We ran r2SCAN on monoclinic Lu2HfO5 (space group Cc) and found that its calculated VBM–CBM gap is 4.94 eV.
We ran HSE06 on La3LuO4Br4 (space group P4mm) and found that its calculated VBM–CBM gap is 5.23 eV.
We ran r2SCAN on orthorhombic potassium manganese chloride (space group Pnma) and found that its calculated VBM–CBM gap is 3.41 eV.
When trigonal Zr2OSe3 (space group P-3m1) is calculated with HSE06, the calculated VBM–CBM gap is 0.86 eV.
We ran HSE06 on VReO6 (space group Pc) and found that its calculated VBM–CBM gap is 2.61 eV.
When tetragonal praseodymium arsenide (space group P4/mmm) is calculated with r2SCAN+rVV10 (remark: 4f levels left out), the calculated VBM–CBM gap is 0.00 eV.
When orthorhombic Sr2AgAuP2 (space group Pmma) is calculated with HSE06, the calculated VBM–CBM gap is 0.35 eV.
We ran HSE06 on triclinic BePdF6 (space group P-1) and found that its calculated VBM–CBM gap is 3.48 eV.
When Ba2CaWO6 (space group R-3) is calculated with r2SCAN, the calculated VBM–CBM gap is 3.36 eV. Measurements on Ba2CaWO6 (I4/m) find a band gap of 3.6 eV (powder, diffuse reflectance).
We ran HSE06 on triclinic TaSbO3 (space group P-1) and found that its calculated VBM–CBM gap is 2.05 eV.
We ran HSE06 with spin-orbit coupling on orthorhombic TlLuMg3S5 (space group Pmm2) and found that its calculated VBM–CBM gap is 2.04 eV.
We ran PBEsol on triclinic Ag3Au5Se4 (space group P1) and found that its calculated VBM–CBM gap is 0.39 eV.
When tetragonal NaBaVS4 (space group I-4) is calculated with PBE, the calculated VBM–CBM gap is 1.06 eV.
We ran r2SCAN0 on monoclinic magnesium metaborate (space group C2) and found that its calculated VBM–CBM gap is 10.09 eV.
We ran r2SCAN+U on MnFe2TcO6 (space group R3) and found that its calculated VBM–CBM gap is 1.55 eV.
We ran HSE06 on orthorhombic NaCuSnS3 (space group Cmcm) and found that its calculated VBM–CBM gap is 0.49 eV.
When UON (space group P4/nmm) is calculated with HSE06, the calculated VBM–CBM gap is 1.19 eV.
We ran HSE06 on monoclinic Na3AcCl6 (space group P2_1/c) and found that its calculated VBM–CBM gap is 6.36 eV.
When monoclinic iron fluorosulfate (space group C2/c) is calculated with r2SCAN+U+rVV10, the calculated VBM–CBM gap is 2.67 eV.
We ran HSE06 with spin-orbit coupling on rhombohedral PbBi2Se4 (space group R-3m) and found that its calculated VBM–CBM gap is 0.00 eV. In experiments on it, the band gap is 0.32 eV.
We ran r2SCAN+rVV10 on trigonal CsPt2IrSe6 (space group P-31m) and found that its calculated VBM–CBM gap is 1.31 eV.
We ran HSE06 on Li3SrMnN3 (space group R-3) and found that its calculated VBM–CBM gap is 2.67 eV. Experimentally, it has a band gap of 1.11 eV (powder, diffuse reflectance).
When Gd2UHfN4 (space group R3m) is calculated with r2SCAN, the calculated VBM–CBM gap is 0.00 eV.
When γ-calcium sulphate (space group P6_222) is calculated with GW (G0W0@r2SCAN), the calculated VBM–CBM gap is 9.39 eV.
When hexagonal Na6CoO4 (space group P6_3mc) is calculated with r2SCAN, the calculated VBM–CBM gap is 0.51 eV.
When cubic K2NaInF6 (space group Fm-3m) is calculated with DD-r2SCANH with spin-orbit coupling, the calculated VBM–CBM gap is 11.65 eV.
When cubic cesium tetrathioantimonate (space group I-43m) is calculated with HSE06, the calculated VBM–CBM gap is 3.38 eV.
We ran PBE on V3Cr2C2H4 (space group I4/mmm) (no spin) and found that its calculated VBM–CBM gap is 0.00 eV.
We ran HSE06 on berlinite-type boron phosphate and found that its calculated VBM–CBM gap is 9.37 eV.
When BiPd4Te3 (space group P-6m2) is calculated with r2SCAN, the calculated VBM–CBM gap is 0.00 eV.
When triclinic KAsSeS (space group P1) is calculated with rev-vdW-DF2, the calculated VBM–CBM gap is 1.25 eV.
When tetragonal ZrTiAsH (space group P4/nmm) is calculated with r2SCAN, the calculated VBM–CBM gap is 0.00 eV.